Crystal, Symmetry, Case, Theory, Remark, Result, measured
WZ AlAs, -, -, GGA-PBE, -, calculated minimum direct band gap 1.740 eV, "AlAs (zincblende, F-43m): smallest direct gap = 2.95 eV (300 K)"
monoclinic ordered In0.5Ga0.5N, Cm, -, r²SCAN+D3(BJ), doubtful: it includes the strain energy of another functional's geometry, E_f -0.36 eV per atom, -
rhombohedral ordered Sc0.5In0.25Al0.25N(11-20), R-3m, 6.3-Å-thick slab, PBE0, -, EA 2.71 eV, -
rhombohedral ordered Hg0.5Zn0.5S, R3m, "neutral point defect Zn_Hg, 28-atom simulation cell, with respect to the elemental phases", GGA-PBE, -, E_f -1.47 eV, -
trigonal HfPt3Se4Te4, P3m1, "two-dimensional crystal, 1L nanosheet", PET-MAD-S 1.6 (machine-learned potential), doubtful: it includes the strain energy of another functional's geometry, E_f -0.53 eV per atom, -
trigonal Zn6S4SeTe, P3m1, -, GGA-PBEsol, -, calculated largest gap near EF 0.231 eV; calculated ε(lowest unoccupied) − ε(highest occupied) 0.231 eV, -
B27 TiSi, -, -, r2SCAN meta-GGA, -, mean atomic volume 14.7 A^3/atom, -
TaGeSi, Fdd2, "(010) surface, 8.7 Å film", PET-OMat-S (machine-learned potential), -, E_surf 1.69 J/m^2, -
monoclinic ordered LuTa0.5Nb0.5O4, P2, "point defect F_O (site 2 of 4), 1 of 16 replaced", r²SCAN+D3(BJ)-ATM, doubtful: it includes the strain energy of another functional's geometry, energy of substitution 1.13 eV, -
H4MnO2Cl2, C2/m, -, GGA-PBE, -, mean nearest-neighbour (NN) distance of chlorine for a coordination number of 2 2.224 Å, -
cubic Tl3SbS4, I-43m, -, AM05, -, mean atomic volume 28.8 A^3/atom, Tl3SbS4 (P1): volume = 27.74 Å³/atom (diffraction)
hexagonal BN, P-6m2, "two-dimensional crystal, N = 3 layers", DFT-LDA, -, EA 1.79 eV, "BN (cubic, F-43m): electron affinity = -0.3 eV"
monoclinic Na2AgIn3S6(010), C2/m, 17.0-Å-thick slab, GGA-PBEsol, -, EA 3.80 eV, -
MgInAl2Si2, Pmn21, "(100) surface, 4.0 Å film", DFT-LDA, -, E_surf 0.85 J/m^2, -
tetragonal SrTiO3, I4/mcm, -, GGA-PBE, doubtful, mh* (harmonic average over directions) 1.233 m_e, -
LiAuO, I4/mmm, -, PET-OMat-S (machine-learned potential), -, mean atomic volume 13.8 A^3/atom, -